Calculated properties

formula; symmetry; case; experiment; method; remark; result
Au3Ag2In2(001) surface; P-1; 13.2 Å thick film; -; MS-B86bl; -; workfunction 3.9 eV
Sr3Sn5; Cmcm; -; a = 10.644, b = 8.588, c = 10.895 Å (structure refinement, on the paper's own axes); DFT (r2SCAN); -; "unit cell dimension a 10.73 angstrom; lattice parameter b 8.665 angstrom; unit-cell parameter c 10.93 angstrom; ρ_calc 5.595 g/cm³; mean NN distance 3.158 angstrom; Sr–neighbour distance averaged over the 9 closest atoms 3.546 angstrom"
Fe5Si(10-10) surface; P-3m1; 10.2 Å thick film; -; DFT (PBEsol); -; net magnetization 1.7 μ_B/atom
Sr2FeAuO6; R-3; La substituting for Sr, 1 in 6; -; DFT (PBEsol); "not the ground state; doubtful: the cell isn't fully relaxed"; substitution energy E_sub -2.7 eV
Ir2CuO6; P42/mnm; S at the O position (S_O) (site 1 of 2), 1/24 substitution; -; DFT (PBEsol); -; substitution energy E_sub 1.8 eV
Ta4Mo; I4/m; -; -; LDA (VWN); -; DOS within ~0.2 eV of EF 1.074 states/eV per atom
LaCu2; I41/amd; -; -; hybrid DFT (HSE06); -; theoretical VBM–CBM gap 0.0 eV
ordered Cd0.8Zn0.2S; Imm2; -; -; DFT (r2SCAN); -; CBM effective mass 0.16 m_0
IrRhGe4; Fddd; As substituting for Ge, 1 in 16; -; DFT (PBEsol); -; DOS within ~0.4 eV of EF 0.374 states/eV per atom
SrCaCuGe2Si; Fmmm; -; -; DFT (r2SCAN); -; "unit cell dimension a 8.274 angstrom; lattice parameter b 9.020 angstrom; unit-cell parameter c 14.30 angstrom"
InMnF3; C2/m; (100) surface, 16.2 Å film; -; r2SCAN+rVV10; not the ground state; highest spin magnetic moment among all atomic sites 4.363 Bohr magnetons
VCdI4; -; neutral vanadium-on-I antisite defect (next to 1 Cd and 2 V) in a sheet, 36-atom supercell; -; DFT (r2SCAN); doubtful: the run may have ended in a false, metastable or unconverged electronic or spin state; electron affinity χ 3.9 eV
K2Ag2TiSe4; C222; Ba at the K position (Ba_K), 1/8 substitution; -; PBEsol0; -; "theoretical largest gap near EF 1.453 eV; theoretical energy separation between the highest filled and lowest empty states 0.918 eV; M_tot per cell 1 Bohr magnetons; highest spin magnetic moment among all atomic sites 0.406 Bohr magnetons"
BGO (Bi4Ge3O12); -; Na at the Bi position (Na_Bi), 1/8 substitution; undoped Bi4Ge3O12 (eulytite, I-43d): band gap = 4.1 eV (298 K, approximate); hybrid DFT (HSE06); -; "theoretical largest gap near EF 2.661 eV; theoretical energy separation between the highest filled and lowest empty states 2.089 eV"
SrPdIn4; P21/m; Ag at the Pd position (Ag_Pd), 1/4 substitution; -; optB88-vdW; -; DOS within ~0.4 eV of EF 0.394 states/eV per atom
PbSe2; I4/mcm; Sb at the Se position (Sb_Se), 1/16 substitution; -; optB88-vdW; -; theoretical energy separation between the highest filled and lowest empty states 0.000 eV
tetragonal SrTiO3; I4/mcm; Te at the Ti position (Te_Ti), 1/8 substitution; undoped SrTiO3 (perovskite, I4/mcm): band gap = 3.26 eV (single crystal, 3 K, optical absorption); DSH; doubtful; theoretical largest gap near EF 1.789 eV
FeNiAu2; P4mm; Ag at the Ni position (Ag_Ni), 1/8 substitution; -; DFT (PBEsol); -; substitution energy E_sub 0.5 eV
TaMoN2(11-20) surface; P-6m2; 7.2 Å thick film; -; optB88-vdW; doubtful: it includes the strain energy of another functional's geometry; E_surf 2.9 J/m2
Ti3Pt2PdZn2Al; Amm2; (010) surface, 19.3 Å film; -; MACE-MPA-0 (machine-learned potential); -; E_surf 1.9 J/m2
Mo5B2P; I4/mcm; -; -; SOGGA11; -; DOS within ~0.4 eV of EF 0.668 states/eV per atom
CsCl-type CaHg(110) surface; -; 13.1 Å thick film; -; DFT (PBEsol); -; workfunction 3.3 eV
Mo2Ru4CuAl; R-3m; neutral vacancy on the Mo sublattice (V_Mo), 32-atom supercell; -; hybrid DFT (HSE06); -; DOS within ~0.4 eV of EF 0.370 states/eV per atom
ordered Hf0.5Zr0.5Ag(110) surface; P4mm; 7.3 Å thick film; -; DFT (PBEsol); -; theoretical VBM–CBM gap 0.0 eV